compound & symmetry & system & measured & functional & remark & result \\
\hline
Sb8Se3S9 & P-1 & - & - & HSE06+D3 & - & formation energy -0.29 eV/atom \\
ordered CuBSe$_{1.5}$S$_{0.5}$ & #5 & - & - & DFT (r2SCAN) & - & density 5.37 g/cm³; energy above competing phases 43 meV/atom; cohesive energy 4.08 eV/atom \\
CuHgInTe$_3$ & #9 & - & - & r2SCAN+rVV10 & - & bulk modulus 48 GPa \\
ordered Hf$_{0.5}$Ti$_{0.5}$N(001) surface & #123 & - & - & DFT (r2SCAN) & on the TiN side of (001), O next to Ti, H to N and Ti & barrier to splitting adsorbed H2O in r2SCAN 0.15 eV; transition-state energy for splitting H2O in r2SCAN -0.568 eV \\
YRh4Ga3 & P4/mmm & - & - & DFT (r2SCAN) & - & density 9.83 g/cm³; energy above competing phases 14 meV/atom; cohesive energy 5.10 eV/atom; states at Fermi level 0.21 per eV per atom \\
TiBe & #221 & - & - & DFT (r2SCAN) & - & bulk modulus 130 GPa \\
GdCo$_2$Ga & #51 & - & - & DFT (r2SCAN) & - & volume 16.6 Å³/atom \\
HgRh2S4 & Fd-3m & - & - & DFT (r2SCAN) & - & magnetic moment 0.00 μB/atom \\
ordered Hf$_{0.75}$Zr$_{0.25}$N & #221 & - & - & DFT (r2SCAN) & - & density 12.11 g/cm³; energy above competing phases 51 meV/atom; cohesive energy 7.38 eV/atom; states at Fermi level 0.31 per eV per atom \\
La$_2$FeGaO$_6$(012) surface & #14 & - & - & r2SCAN+U & - & surface energy 1.32 J/m2 \\
Rb3(SH)S & P21/c & - & - & hybrid DFT (HSE06) & - & theoretical least direct gap 2.66 eV; theoretical band gap with spin-orbit coupling 2.66 eV \\
PbCuF$_6$ & #2 & - & - & hybrid DFT (HSE06) & - & theoretical band gap 2.77 eV \\
Hf$_8$Si(CN$_2$)$_3$N$_{10}$ & #12 & treated as non-magnetic & - & r2SCANh & - & volume 12.6 Å³/atom \\
hexagonal GdNi3ZnB & P6/mmm & - & - & DFT (r2SCAN) & - & theoretical band gap 0.00 eV \\
Y$_3$In(30$\bar{3}$1) surface & #194 & - & - & DFT (PBEsol) & - & work function 3.45 eV \\
orthorhombic Y$_2$Mo$_3$O$_{12}$ & #60 & - & - & DFT (r2SCAN) & - & depth of the self-trapped electron's level 1.91 eV; electron self-trapping energy 0.74 eV \\
pyrochlore Nd$_2$Tc$_2$O$_7$(110) surface & - & - & - & DFT (r2SCAN) & - & surface energy 1.41 J/m2 \\
Cu$_{32}$Cd$_{15}$PdO$_{64}$ & #1 & - & - & r2SCAN+U & the magnetic order is undecided & magnetic moment 0.02 μB/atom \\
Ba$_5$SnIr$_4$O$_{18}$ & #1 & - & - & DFT (r2SCAN) & - & shear modulus 24 GPa; Young's modulus 64 GPa \\
Cs$_2$CoSiO$_4$ & #82 & - & Cs2CoSiO4 (Cmc21): volume 18.46 Å³/atom (diffraction) & r2SCAN+U & - & volume 17.2 Å³/atom \\
InMo3S3 & P63/m & (10-10) surface & - & DFT (r2SCAN) & - & adsorption energy of O by r2SCAN 1.39 eV; adsorption energy of C by r2SCAN 3.65 eV; adsorption energy of C less that of O by r2SCAN 2.256 eV \\
PbSn(BO3)2 & R-3 & - & - & DFT (r2SCAN) & - & static dielectric constant 14.4 \\
VRhAs(210) surface & #62 & - & - & DFT (r2SCAN) & - & adsorption energy of H by r2SCAN -0.748 eV \\
As4Se3 & Pnma & Ge on As's site & - & r2SCAN+rVV10, against HSE06's band edges & - & defect's deepest level, from the nearer band edge 0.34 eV; dopant acceptor level above the valence-band top 0.34 eV \\
ordered Mg$_{0.5}$Hg$_{0.5}$SiP$_2$(102) surface & #82 & - & - & r2SCAN+rVV10 & - & surface energy 0.97 J/m2 \\
CaZn(CO$_3$)$_2$(11$\bar{2}$6) surface & #148 & - & - & DFT (r2SCAN) & perhaps lowered by a distortion & surface energy 0.66 J/m2 \\
Na$_2$PdS$_2$(010) surface & #36 & - & - & r2SCAN+rVV10 & - & surface energy 0.70 J/m2 \\
ordered Ga$_{0.8}$Al$_{0.2}$Sb & #160 & neutral Ga vacancy (V$_{\mathrm{Ga}}$), Ga-rich growth conditions & - & r2SCAN+rVV10 & - & formation energy 2.23 eV \\
Cs2Mn2C12O12·2H2O & P21/c & - & - & hybrid DFT (HSE06) & - & theoretical band gap 3.68 eV \\
RhPt7 & Fm-3m & - & - & DFT (r2SCAN) & - & largest atomic moment 0.80 μB; magnetisation 0.31 T; size of the spin polarisation at Fermi level 12 % \\
Ti$_2$Rh$_5$Al & #55 & dilute Mn impurity & - & DFT (PBEsol) & - & heat of solution of Mn 0.17 eV; heat of solution of Mn at saturation 0.18 eV; change of volume by one atom of Mn -0.2 Å³ \\
ScHf$_3$Si$_4$(001) surface & #25 & - & - & DFT (r2SCAN) & - & surface energy 1.82 J/m2 \\